Sr3Hg3As2P (P-6) / GGA-PBE / crystal density 7.178 g/cm³ / nearest-neighbor distance averaged over all atoms 3.079 Å / lattice parameter a 7.945 Å / unit-cell parameter c 4.424 Å / average of the 11 shortest interatomic distances from the Sr site 3.423 Å
D022 TaAl3, ε_[110] = -1%, uniaxial / GGA-PBEsol / lowest Γ-point phonon frequency excluding acoustic modes (imaginary reported as negative) 163.1 1/cm
1T-PtSe2, -2% equibiaxial strain in (0001) / vdW-DF-cx / lowest Γ-point phonon frequency excluding acoustic modes (imaginary reported as negative) 173.0 1/cm
Cd2ZnS3 (P3m1) / GGA-PBEsol / C33 115.5 GPa / C44 17.77 GPa / νH 0.356 / vL (polycrystal) 4.457 km/s / speed of sound (shear waves, polycrystal) 2.105 km/s / ΘD (elastic) 248.4 K
Zr4CP4 (I4/mmm), +0.75% equibiaxial strain in (001) / GGA-PBEsol / atomic volume 23.7 Å³ per atom
WNi (P4/mmm) / r²SCAN / mean density of states in a window of roughly ±0.2 eV centred on EF 0.894 states/eV per atom / Fermi velocity averaged over the Fermi surface 4.032 10⁵ m/s
OsPAs (Pmn21), P = 8 GPa / GGA-PBE (remark: without LO-TO splitting) / highest optical phonon frequency at Γ 491 1/cm
Ba2SrWO6 (R-3) / GGA-PBEsol / lattice parameter a 6.108 Å / unit-cell parameter c 14.49 Å / crystal density 6.833 g/cm³ / nearest-neighbor distance averaged over all atoms 2.127 Å
Al4Te2SeS (Cm) / PBE+D3(BJ) / directionally averaged hole effective mass (harmonic mean) 0.391 m_e / polycrystalline shear modulus in the Voigt-Reuss-Hill approximation 15.50 GPa / Young's modulus E in the Hill approximation 39.22 GPa / νH 0.266
ScPb2TaO6 (Pmm2) / DFT-LDA / average electron effective mass 0.32 m_e
Ge2SSe, sheet, +2% biaxial strain in its plane / GGA-PBEsol / ionization energy 4.73 eV
1T-VS2, at the lattice parameters of PtS2 / DFT-LDA / mean density of states in a window of roughly ±0.2 eV centred on EF 0.917 states/eV per atom / Fermi velocity averaged over the Fermi surface 1.746 10⁵ m/s / spin polarization around the Fermi energy 85.87 % / maximum atom-resolved spin moment 1.114 Bohr magnetons
Ge7C (P3m1) / PET-OMat-S (machine-learned potential) / lowest Γ-point phonon frequency excluding acoustic modes (imaginary reported as negative) 49.92 1/cm
Nb2CSn MAX phase (P63/mmc) / GGA-PBE / crystal density 8.198 g/cm³ / nearest-neighbor distance averaged over all atoms 2.402 Å / lattice parameter a 3.265 Å / unit-cell parameter c 13.89 Å / average of the 3 shortest interatomic distances from the Nb site 2.203 Å [lab value: density = 8.4 g/cm³ (theoretical density from lattice parameters), a = 3.241, c = 13.802 Å]
MgHgZnS3 (P3m1) / GGA-PBEsol / calculated E_gap 0.87 eV
PbSi4C7 (P-6), P = 2 GPa / PET-OMat-S+D3(BJ) (machine-learned potential) / atomic volume 12.6 Å³ per atom
HfTaSe4, sheet, +2% biaxial strain in its plane / GGA-PBE / mean density of states in a window of roughly ±0.2 eV centred on EF 0.402 states/eV per atom / E(ε) − E(0) 7.524 meV per atom / mean in-plane 2D stress (positive = tensile) 1.662 N/m
Nb2MoVS8 (Pm) / GGA-PBEsol / crystal density 4.680 g/cm³ / nearest-neighbor distance averaged over all atoms 2.372 Å / lattice parameter a 6.067 Å / unit-cell parameter b 3.206 Å / unit-cell parameter c 10.75 Å / angle between the a and c axes of the conventional cell 90.26 deg
LaBiTi2O6 (P4/mmm) / GGA-PBEsol / lattice parameter a 3.906 Å / unit-cell parameter c 7.933 Å / crystal density 7.402 g/cm³ / nearest-neighbor distance averaged over all atoms 2.115 Å / minimum first-shell coordination distance d_min of Ti 1.958 Å / longest Ti bond length in the first coordination shell 2.007 Å
ceria (CeO2) (Fm-3m), +1.5% equibiaxial strain in (111) / HSE / calculated direct band gap 3.696 eV [lab value: unstrained CeO2 (cubic fluorite, Fm-3m): smallest direct gap = 3.27 eV (powder, UV-vis absorption)]
In6P5As (Cm), -2% uniaxial strain along [001] / PET-MAD-S 1.6 (machine-learned potential) / atomic volume 25.9 Å³ per atom
TaVS5 (I4mm) / PET-OMAD-S (machine-learned potential) / lowest Γ-point phonon frequency excluding acoustic modes (imaginary reported as negative) -44.28 1/cm
3R-MoSe2 (R3m), +0.5% equibiaxial strain in (0001) / GFN1-xTB (tight binding) (remark: doubtful: it relaxed to a cell whose proportions differ from the given one's by over 8%) / atomic volume 20.3 Å³ per atom
SnGeC14 (P-4m2), P = 8 GPa / PBE0@PBE / calculated direct band gap 3.538 eV